r²SCAN predicts that trigonal Ba6Mg12Bi11Sb [P31m, No. 157] has a magnetization M of 0.00 μ_B/atom.

r2SCAN+rVV10 gives CdZnW2N4 [P3m1] a cell volume per atom of 11.2 Å^3/atom.

r²SCAN gives Sr2Ir2O7 [Fd-3m] a bulk elastic modulus of 172 GPa.

PBEsol gives cubic LiMg6N4 [P-43m, No. 215] a calculated E_gap of 0.00 eV.

r²SCAN gives cubic PtSiS [P213, No. 198] a magnetization M of 0.00 μ_B/atom.

PBE0, of the electrons alone, at long wavelengths predicts that fluorite-type radium fluoride has an optical birefringence of 0.000 and a real part of the refractive index of 1.492.

r²SCAN predicts that the (01-12) face of rhombohedral Lu2Cu3Zn8Al6 [R-3m, No. 166] has a surface energy γ of 1.30 J m-2.

r2SCAN+rVV10 gives rhombohedral Ba5Pd4Cu4 [R-3m, No. 166] an E_f of -0.31 eV atom⁻¹.

r²SCAN predicts that cubic bismuth dioxide [F-43m, No. 216] has a cell volume per atom of 14.4 Å^3/atom. Measurements on BiO2 (P21/m) find a volume of 23.80 Å³/atom (298 K, diffraction).

harmonic phonons in HSE06 (as a correction to r2SCAN's) gives orthorhombic PaNbO5 [Pnma, No. 62] (element: O) a HSE06-calculated single-axis √⟨u²⟩ of O at T = 0 K of 0.0616 Å and a HSE06-calculated single-axis √⟨u²⟩ of O at T = 298 K of 0.094 Å.

AMSET without the carriers' screening of phonons (r2SCAN's bands fitted to HSE06's, with spin-orbit coupling) gives monoclinic In2Ga2SiTe4 [C2, No. 5] (temperature: 600, bands: hse06, carriers: electrons, doping: 19) a Fröhlich scattering fraction for electrons in the impurity-free crystal at 600 K of 83 %, an intrinsic electron–polar-phonon scattering rate at 600 K of 43.5 per ps, an electrical conductivity σ calculated with AMSET for 10¹⁹ cm⁻³ electron doping at 600 K of 161 S/cm and an AMSET-predicted Seebeck coefficient α at 600 K for 10¹⁹ cm⁻³ electron doping of -338 μV/K.

r²SCAN gives cubic KBaNb2O6 [Fm-3m, No. 225] a bulk elastic modulus of 191 GPa.

r²SCAN predicts that Ba2WO5 [P4mm] has a clamped-ion permittivity ε∞ computed with the r2SCAN functional of 3.62.

r²SCAN gives NiIr2Zn [I4/mmm] a maximum local magnetic moment of 0.92 μB, a magnetization of 0.42 T, an absolute value of the spin polarization at EF of 0.00 % and an energy of the lowest non-ferromagnetic order relative to the ferromagnetic state of 26 meV per magnetic atom.

r2SCAN's bands fitted to HSE06's (with spin-orbit coupling) gives orthorhombic Cu3HgZn2GaSiTe8 [P222, No. 16] an E_CBM − E_VBM of the bands used (HSE06+SOC) of 0.76 eV.

Boltzmann equation in PET-MAD, on a structure that the potential relaxed and DFT didn't predicts that LiBe2AlS4 [I-4] (temperature: 300, grain: 20) has an average lattice thermal conductivity at room temperature from the Boltzmann transport equation with a machine-learned potential of 39.13 W/mK, a highest principal lattice thermal conductivity at room temperature from the Peierls–Boltzmann equation with a machine-learned force field of 40.80 W/mK, a LTC in the most thermally resistive direction at room temperature from the phonon Boltzmann equation with MLIP force constants of 35.80 W/mK, a lattice thermal conductivity anisotropy ratio κ_max/κ_min at room temperature (BTE, machine-learned potential) of 1.14, a direction-averaged LTC in the isotopically pure limit at room temperature (MLP-based phonon BTE) of 40.09 W/mK and an average phonon linewidth-to-frequency ratio at room temperature from the Boltzmann transport equation with a machine-learned interatomic potential of 0.49 %.

r²SCAN predicts that tetragonal Hf5FeOs2O [P4/mmm, No. 123] (remark: the magnetic order is undecided) has a maximum local magnetic moment of 1.19 μB, a magnetization of 0.03 T, an absolute value of the spin polarization at EF of 32 % and an energy of the lowest non-ferromagnetic order relative to the ferromagnetic state of -3 meV per magnetic atom.

HSE06 predicts that monoclinic CaZnSi7P2 [P21/m, No. 11] has a calculated E_gap of 0.35 eV.

r2SCAN+rVV10 gives the (11-20) surface of wurtzite ZnSe [P63mc] a surface energy γ of 0.51 J m-2. In experiments on ZnSe (F-43m), the surface energy is 0.6 J/m² ((110) face, fracture energy, fracture experiments).

r²SCAN predicts that tetragonal Fe3CoNi4 [P4/mmm, No. 123] has a cell volume per atom of 11.0 Å^3/atom.

r2SCAN+U predicts that monoclinic CoTaRe2O5 [Pm, No. 6] has a maximum local magnetic moment of 2.05 μB, a magnetization of 0.00 T, an absolute value of the spin polarization at EF of 0.00 % and an energy of the lowest non-ferromagnetic order relative to the ferromagnetic state of -37 meV per magnetic atom.

G0W0@r2SCAN gives Ge3Sb4 [R-3m] (start: r²SCAN) a G0W0 electron lifetime at 2 eV of 10.2 fs, a G0W0 electron inelastic scattering length at 2 eV of 15.2 nm, a G0W0 hole lifetime at 2 eV of 8.1 fs, a G0W0 hole inelastic mean free path at 2 eV of 8.5 nm and a G0W0 electron inelastic scattering length at 5 eV of 2.6 nm.

Boltzmann equation in PET-MAD, on a structure that the potential relaxed and DFT didn't gives BaRu3PtAs12 [R-3] (temperature: 300, grain: 50) an off-diagonal share of the lattice thermal conductivity at room temperature in an MLIP-based BTE calculation of 2.12 %, a proportion of heat-carrying phonon scattering due to 4-phonon interactions at room temperature (Peierls-Boltzmann equation, machine-learning force field) of 3.8 %, a phonon mean-free-path at a normalised accumulated thermal conductivity of 0.5 at room temperature (Peierls–Boltzmann equation, ML interatomic potential) of 127.9 nm, a BTE-calculated a-axis lattice thermal conductivity κL at room temperature using a machine learning potential (MLP) of 10.95 W/mK, a lattice thermal conductivity along the b axis at room temperature from the Boltzmann transport equation with a machine-learning potential of 10.95 W/mK and a κph ∥ c (300 K, BTE, ML potential) of 11.94 W/mK.

r2SCAN, for the best-conducting or the mean polarisation predicts that orthorhombic NaW3O8 [Amm2, No. 38] has a lowest plasmon resonance energy (max-conductivity or avg. polarization) of 2.49 eV.

r2SCAN+rVV10 gives monoclinic BaPbV2O7 [Cc, No. 9] a calculated E_gap of 3.31 eV.

r²SCAN predicts that Tc4Os2CN [P-6m2] has an E_f of -0.12 eV atom⁻¹.

r2SCANh, of the electrons alone, at long wavelengths gives orthorhombic bismuth titanate [Aea2, No. 41] a real part of the refractive index of 2.418 and an optical birefringence of 0.087. Measurements on Bi4Ti3O12 (phase not stated) find a refractive index of 2.59 (single crystal).

r²SCAN predicts that trigonal GdAlTeO6 [P-31c, No. 163] has a cell volume per atom of 12.1 Å^3/atom.

Boltzmann equation in r2SCAN+rVV10 predicts that hexagonal W2Si3As3TeS3 [P-6, No. 174] (temperature: 300) has an orientation-averaged phonon thermal conductivity at room temperature from r²SCAN Boltzmann transport calculations of 42.66 W/mK, an average relative linewidth ⟨Γ/ω⟩ at room temperature from the r2SCAN phonon Boltzmann equation of 0.21 % and a ratio of coherence conductivity κc to total lattice thermal conductivity κL at room temperature (BTE with the r2SCAN functional) of 0.44 %.

r2SCAN+rVV10 predicts that monoclinic CsSbH [C2/m, No. 12] has a cell volume per atom of 40.4 Å^3/atom.

r²SCAN predicts that hexagonal ErGaO3 (remark: 4f moments left out) has a magnetization M of 0.00 μ_B/atom.

r²SCAN predicts that orthorhombic VNiB [Pnma, No. 62] has a bulk elastic modulus of 280 GPa.